DFT (PBEsol) predicts that Ir1 Ni1 Pd2 Si8 in No. 10 has a cell volume per atom of 15 Å^3/atom.
DFT (PBE) predicts that a (001)-oriented surface of Al4 Ti1 in No. 71 (21.1 Å film) has a DOS near EF (about ±0.2 eV) of 0.779 states/eV per atom.
DFT (PBEsol) predicts that C5 Ta3 Ti2 in No. 12 has a heat of formation of -0.8 eV/atom.
DFT (PBE) predicts that a sheet of AgP2SbSe6 in C2 (2 layers) (remark: doubtful) has a CBM effective mass of 0.51 m0.
DFT (PBE) predicts that bcc Fe in No. 229 has a lattice parameter along the a axis of 2.831 angstrom, a mass density of 8.173 g/cm³, a mean distance to the closest neighbouring atom of 2.452 angstrom and an average distance between Fe and its 8 nearest neighbours of 2.452 angstrom. As measured, Fe (Im-3m) has a = 2.86 Å (bcc, 298 K) and a density of 7.86 g/cm³ (bc cubic, 293 K).
DFT (PBEsol) gives Hf1 O8 Ti1 V2 in No. 71 a cell volume per atom of 11 Å^3/atom.
HSE06@PBE predicts that Al2 Cl1 P1 in No. 31 has a calculated energy gap of 1.3 eV.
DFT (PBE) gives a neutral N vacancy in BC2N in P2221 (under -0.8% of biaxial strain in the (010) plane, 64-atom cell, from the pure elements) (remark: doubtful: it includes the strain energy of another functional's geometry) a defect formation enthalpy ΔHf of 4.6 eV.
PET-OMat-S (machine-learned potential) gives the (11-20) surface of CaAl2PbSi in P3m1 (8.7 Å film) a surface energy of 0.5 J/m².
DFT (PBEsol) gives a (0001)-oriented surface of C40 VSi2 in No. 180 (4.2 Å film) a work function of 4.4 eV. Experimentally, VSi2 (P6222) has a work function of 3.2 eV (298 K).
PBEsol+D3 predicts that a freestanding sheet of Bi1 S1 Sb1 Te2 in No. 160 (1 layer) (remark: doubtful) has an ionization potential of 6.1 eV.
DFT (PBE) predicts that Al3 N4 Sc1 in No. 215 has a highest zone-center phonon frequency of the computed cell of 699.3 cm^-1 and an energy relative to the composition-weighted average of AlN and ScN in their F-43m forms of 84.28 meV atom⁻¹.
DFT (PBE) gives NbP in P-6m2 a lattice parameter along the a axis of 3.329 angstrom, a unit-cell parameter c of 3.338 angstrom, a mass density of 6.419 g/cm³, a mean distance to the closest neighbouring atom of 2.546 angstrom and a minimum interatomic distance of 2.546 angstrom. When NbP (tetragonal, I41md) is measured, the density is 6.5 g/cm³ (298 K).
DFT (PBEsol) gives rock-salt HfN in No. 225 a cell volume per atom of 11 Å^3/atom. When it is measured, the volume is 11.53 Å³/atom (diffraction).
DFT-LDA predicts that the point defect Sc_Mo in Mo1 Se4 Ti1 in No. 187 (1 in 4) (remark: doubtful: it includes the strain energy of another functional's geometry) has a substitutional energy of -0.4 eV.
HSE06@PBE predicts that Ge2N2O in Cmc21 has a calculated direct gap Eg,dir of 4.097 eV.